formula & symmetry & system & experiment & functional & atomic volume [Å³ per atom] \\
\hline
W$_2$V$_2$CN$_3$ & Cmmm, No. 65 & - & - & r2SCAN+rVV10 & 9.5 \\
MgAl$_2$Se$_4$ & I$\bar{4}$2m, No. 121 & - & - & r²SCAN & 25.3 \\
TaNb$_3$V$_4$Al$_4$ & Pmm2, No. 25 & +0.5% (001) biaxial strain & - & HSE & 15.5 \\
Fr$_2$NbOF$_5$ & I4mm, No. 107 & - & - & GGA-PBEsol & 22.5 \\
Ba2YAuO6 & Fm-3m & - & - & r²SCAN & 14.8 \\
PbZn$_4$SeTe$_4$ & R3m, No. 160 & - & - & HSE & 30.7 \\
IrNiCu & I4mm, No. 107 & under 2.5 GPa pressure & - & MS0 & 11.8 \\
Ru$_4$NiAu & P4/mmm, No. 123 & - & - & r²SCAN & 13.8 \\
CdO & I4/m & - & CdO (Fm-3m): volume 12.95 Å³/atom (diffraction) & PET-OMAD-S (machine-learned potential) & 19.2 \\
chalcopyrite copper indium ditelluride & - & -0.5% (110) biaxial strain & unstrained CuInTe2 (I-42d): volume 29.33 Å³/atom (diffraction) & r²SCAN & 30.1 \\
TaTiGe2Si2 & Amm2 & - & - & DFT-LDA & 14.8 \\
Mo$_2$BSi & P6$_3$/mmc, No. 194 & - & - & PET-OMat-S (machine-learned potential) & 13.2 \\
LaRhP & P63/mmc & - & - & GGA-PBEsol & 20.0 \\
YAgS$_2$ & P$\bar{4}$2$_1$m, No. 113 & - & - & DFT-LDA & 20.4 \\
MgZn$_4$S$_3$Te$_2$ & Imm2, No. 44 & - & - & GGA-PBEsol & 23.2 \\
NaNCO & R3m, No. 160 & under 2.5 GPa pressure & NaNCO (R3m) at ambient pressure: volume 13.93 Å³/atom (diffraction) & PET-MAD-S 1.6 (machine-learned potential) & 12.9 \\
In$_3$Sn & Pm$\bar{3}$m, No. 221 & - & - & HISS & 26.8 \\
TiZrCu & I4mm, No. 107 & - & - & r2SCAN-L & 17.3 \\
BiSeO & I4/mmm & - & - & HSE & 20.5 \\
ZnAl$_2$S$_4$ (zinc aluminum sulfide) & P$\bar{4}$2m, No. 111 & - & ZnAl2S4 (Fd-3m): volume 17.88 Å³/atom (diffraction) & PET-OMat-S (machine-learned potential) & 21.0 \\
purple plague (AuAl2) & Fm-3m & +1.2% biaxial strain in the (001) plane & unstrained AuAl2 (Fm-3m): volume 18.00 Å³/atom (diffraction) & SevenNet-l3i5 (machine-learned potential) & 18.7 \\
Nb3Au & Pm-3n & +3% biaxial strain in the (111) plane & unstrained Nb3Au (Pm-3n): volume 17.73 Å³/atom (diffraction) & OFR2 & 17.8 \\
TaAl & P4/nmm, No. 129 & - & - & WC & 17.1 \\
BiNbO4 & C2/c & +2% biaxial strain in the (001) plane & unstrained BiNbO4 (P-1): volume 13.55 Å³/atom (diffraction) & LC-ωPBE & 13.2 \\